Computed values

According to r2SCAN+D3(BJ), Se₂Te (space group No. 5) (remark: doubtful: it relaxed to a cell whose proportions differ from the given one's by over 8%; without LO-TO splitting) has a maximum zone-center phonon frequency (no LO-TO splitting) of 198 cm⁻¹. According to DFT-PBEsol, Ti₂ZnGa (space group No. 123) has an incompressibility of 126 GPa. According to DFT-r2SCAN, CsRbO₂ (space group No. 44) (remark: without LO-TO splitting) has a maximum zone-center phonon frequency (no LO-TO splitting) of 827 cm⁻¹. At the DFT-HSE06 level, Cs₂AcLaS₃O (space group No. 6) shows a calculated smallest valence-to-conduction band gap at the same k-point of 3.435 eV. According to DFT-PBEsol, ScInAlN₃ (space group No. 156) (-1.5% uniaxial strain along [1-100]) (remark: without LO-TO splitting) has a maximum zone-center phonon frequency (no LO-TO splitting) of 670 cm⁻¹. At the rev-vdW-DF2 level, LaNiCuGa (space group No. 160) (+3% uniaxial strain along [1-100], other dimensions held) shows an electronic DOS in a window of about ±0.2 eV centered on the Fermi energy of 0.713 states/eV per atom and an average Fermi velocity of 3.832 10⁵ m/s. At the PET-MAD-S 1.6 (machine-learned potential) level, RbPtH₂ (space group No. 63) shows a heat of formation of -0.32 eV per atom. At the DFT-r2SCAN level, ZrHfNbN₃ (space group No. 156) shows a mean atomic volume of 11.5 A^3/atom. According to BEEF-vdW, TeAsF (space group P3m1) has a conduction-band effective mass of 0.14 m0. According to DFT-PBEsol, SrIr3Ga2 (space group P6/mmm) has an incompressibility of 168 GPa. At the DFT-HSE06 level, TiNb₂Mo₅ (space group No. 139) shows a mean atomic volume of 15.9 A^3/atom. According to MACE-MPA-0 (machine-learned potential), Zr3Mn3Co3SiGe2 (space group Imm2) has an aggregate shear-wave velocity V_S of 2.829 km s⁻¹ and a θ_D from the mean sound velocity of 390.7 K. At the TPSS level, LiYTe₂ (space group No. 123) shows a mean atomic volume of 28.4 A^3/atom. According to DFT-r2SCAN, In₂GaAl₂As₅ (space group No. 119) has an orientationally averaged effective hole mass (harmonic average) of 0.158 m0. At the DFT-PBEsol level, Ba₂MgTe₂I₂ (space group No. 139) shows a conduction-band effective mass of 0.36 m0. At the rev-vdW-DF2 level, MoSiGe (space group P3212) (+1.5% biaxial strain in the (0001) plane) shows a strain energy per atom of 6.233 meV atom⁻¹ and a mean in-plane stress σ_∥ (positive = tensile) of 4.410 GPa. According to MACE-MPA-0 (machine-learned potential), WAg5 (space group R32) (remark: without LO-TO splitting) has a maximum zone-center phonon frequency (no LO-TO splitting) of 164 cm⁻¹. At the PET-MAD-S 1.6 (machine-learned potential) level, CaHgI₂ (space group No. 166) shows a mean atomic volume of 43.6 A^3/atom. According to SevenNet-0 (machine-learned potential), strontium zincate (space group No. 166) (-2.4% biaxial strain in the (0001) plane) has a mean atomic volume of 19.0 A^3/atom. In experiments on unstrained SrZnO2 (Pnma), the volume is 13.90 Å³/atom (diffraction). At the PET-OMat-S (machine-learned potential) level, LaMn₂Ge₂N (space group No. 65) shows an incompressibility of 93 GPa. At the DFT-r2SCAN level, LaNiAl₄Ge₂ (space group No. 166) shows a mean atomic volume of 19.5 A^3/atom. At the PET-OMat-S+D3(BJ) (machine-learned potential) level, Al5PSb4 (space group I-4) shows a heat of formation of -0.15 eV per atom. According to PET-MAD-S 1.6 (machine-learned potential), BeZn₄S₄Te (space group No. 160) has a lowest ω_opt(Γ) (< 0 if imaginary) of 41.32 cm⁻¹. At the DFT (LDA) level, GaAl₃As₃Sb (space group No. 160) shows an orientationally averaged effective hole mass (harmonic average) of 0.170 m0 and a largest normal-mode wavenumber at the simulation cell's Brillouin-zone center of 378.0 cm⁻¹. At the DFT-r2SCAN level, KNa2SbO4 (space group I-42m) shows a mean atomic volume of 16.2 A^3/atom. At the r2SCAN+rVV10 level, CaFeOS (space group No. 36) shows a conduction-band effective mass of 1.06 m0. At the PET-MAD-S 1.6 (machine-learned potential) level, Pd₉Al₂In (space group No. 71) shows an incompressibility of 148 GPa. At the rMS-RPBEl level, LiCuGa₂SeS₃ (space group No. 1) (remark: doubtful: it includes the strain energy of another functional's geometry) shows a ΔE_mix vs. I4̄ LiCuGa₂Se₄ and I4̄ LiCuGa₂S₄ of 4.838 meV atom⁻¹. According to HSE12s, Mg₂CoSn (space group No. 194) has a mean atomic volume of 17.7 A^3/atom. According to DFT-r2SCAN, Mg3Pd6Ag2Au (space group C2/m) (+0.8% biaxial strain in the (001) plane) has a lowest ω_opt(Γ) (< 0 if imaginary) of 51.48 cm⁻¹. According to vdW-DF3-opt2, CaBiTe₃ (space group No. 12) has a heat of formation of -0.58 eV per atom. At the PET-MAD-S 1.6 (machine-learned potential) level, mohite (dicopper tin trisulfide) (at 3 GPa) shows a mean atomic volume of 19.2 A^3/atom. When Cu2SnS3 (Cc) at ambient pressure is measured, the volume is 20.06 Å³/atom (293 K, diffraction).